Simulation summary

GFN1-xTB (tight binding) gives monoclinic Ga2O3 ([010] axis strained uniaxially by +2%) a mean atomic volume of 11.3 Å^3/atom. Experiment gives unstrained Ga2O3 (C2/m) a volume of 10.44 Å³/atom (273 K, diffraction).
rev-vdW-DF2 predicts that Ge2Fe2O5 (P-3m1) has a computed energy band gap of 0.00 eV.
DFT (PBE) gives Pd2GeSi (Pmn21) a D(E) averaged from about 0.2 eV below to about 0.2 eV above EF of 0.241 states/eV per atom.
DFT (PBE) predicts that Pt2GeSi (Pmn21) has a D(E) averaged from about 0.2 eV below to about 0.2 eV above EF of 0.246 states/eV per atom.
DFT-LDA predicts that MgCdS2 (I-42d) has a mean atomic volume of 23.2 Å^3/atom.
PBE+D3(BJ) predicts that cinnabar (HgS) (under biaxial strain of -3% in the (0001) plane, other dimensions fixed) has a computed lowest direct band-gap energy E_dir of 1.035 eV. In the lab, unstrained HgS (hexagonal, P3121) shows a band gap of 2.0 eV (300 K).
DFT-LDA predicts that wurtzite SiGe ([11-20] axis strained uniaxially by +1.2%) has a strain energy per atom of 1.489 meV atom⁻¹ and a σ_uniaxial (tensile > 0) of 1.923 GPa.
DFT (PBE) gives LiHgC12 (P6/mmm) a formation energy from the elements of -0.12 eV/atom.
DFT (PBEsol) predicts that IrCo2NiAl4 (Pmmm) (-2.25% biaxial strain in the (001) plane, other dimensions held) has a magnetic moment per atom of 0.01 Bohr magnetons per atom.
DFT (PBEsol) predicts that MnS (R-3m) (+3.6% biaxial strain in the (0001) plane, other dimensions held) has an average electron effective mass of 0.86 m0.
DFT (PBE) gives B2 TiCu (Pm-3m) a max. atomic spin moment ms of 0.535 Bohr magnetons.
optB88-vdW predicts that GeGa4Te7 (P-3m1) has a computed energy band gap of 0.00 eV.
SevenNet-l3i5+D3(BJ) (machine-learned potential) predicts that TiSiS4 (P-4m2) has a mean atomic volume of 21.9 Å^3/atom.
DFT (PBEsol) gives KV2O5 (Pmmn) a lowest optical phonon frequency at Γ (imaginary shown as negative) of 76.39 cm-1.
DFT (PBE) predicts that KTaO3 (R3m) (remark: doubtful) has a hole effective mass mh* harmonically averaged over directions of 1.534 m0.
SevenNet-l3i5+D3(BJ) (machine-learned potential) predicts that WMoS2Se2 (P-6m2) (6 GPa) has a mean atomic volume of 17.1 Å^3/atom.
DFT (PBE) predicts that PtNiSi2 (Pmc21) (biaxial ε∥ = +0.8%, (010) plane) has a strain energy per atom of 1.392 meV atom⁻¹ and an average in-plane stress (tensile positive) of 1.998 GPa.
HSE06 hybrid DFT gives a freestanding sheet of GeS a computed lowest direct band-gap energy E_dir of 1.961 eV.
DFT (PBEsol) predicts that ZrVS4 (Pc) (ferromagnetic configuration) has a max. atomic spin moment ms of 1.099 Bohr magnetons.
HSE06 hybrid DFT predicts that rutile (TiO2) ([110] axis strained uniaxially by +4.5%) has a computed energy band gap of 3.29 eV. When unstrained TiO2 (rutile, P42/mnm) is measured, the band gap is 3.0 eV (direct).
rVV10 gives SiSI2 (C2/m) ([010] axis strained uniaxially by +3%) a mean atomic volume of 32.5 Å^3/atom.
DFT (PBE) predicts that Ti2Co3Al3 (P-4m2) has a D(E) averaged from about 0.2 eV below to about 0.2 eV above EF of 0.995 states/eV per atom.
HSE06@PBE gives HgCl2 (I-42d) a computed lowest direct band-gap energy E_dir of 3.408 eV. Measurements on HgCl2 (Pnma) find an optical gap of 4.45 eV (300 K, optical absorption edge).
rSCAN predicts that TaSiC2 (P3m1) has a D(E) averaged from about 0.2 eV below to about 0.2 eV above EF of 0.251 states/eV per atom.